Calculated properties

compound  space group  system  functional  remark  result  measured
ordered Ta0.75Nb0.25Ru  I4/mmm  +1.2% uniaxial strain along [001]  DFT (PBE)  -  V/N 16.1 A^3/atom  -
Mg2ZrTiO6  P4/mmm  -  WC  -  calculated lowest direct band-gap energy E_dir 1.216 eV  -
PbCu2S2  I4/mmm  -  DFT (PBEsol)  without LO-TO splitting  highest optical phonon frequency at Γ 291 cm⁻¹  -
NiSi2  Fm-3m  -  DFT (PBEsol)  -  V/N 13.1 A^3/atom  volume = 13.17 Å³/atom (diffraction)
KLiNb2O6  R32  -  SevenNet-0 (machine-learned potential)  -  V/N 12.6 A^3/atom  -
ordered W0.5Mo0.5S3  P4mm  -  vdW-DF-cx  doubtful: it relaxed to a cell whose proportions differ from the given one's by over 8%; without LO-TO splitting  highest optical phonon frequency at Γ 528 cm⁻¹  -
Li6SbBi  R-3m  -  HSE06@PBE  -  calculated band gap 0.98 eV  -
SnHfS2Se2  P2/m  -  PBE+D3(BJ)  -  V/N 23.6 A^3/atom  -
WMoS2Se2  P3m1  +1% biaxial strain in the (0001) plane  GFN1-xTB (tight binding)  -  V/N 18.5 A^3/atom  -
Ba2Sn  Pnma  +1.5% uniaxial strain along [001]  RPBE  -  calculated band gap 0.29 eV  -
RePt9  P-6m2  at 3 GPa  GFN1-xTB (tight binding)  doubtful: it relaxed to a cell whose proportions differ from the given one's by over 8%  V/N 17.1 A^3/atom  -
HfRu2N3  P-3m1  -  DFT (PBEsol)  -  average DOS within approximately ±0.2 eV of the Fermi level 0.609 states/eV per atom  -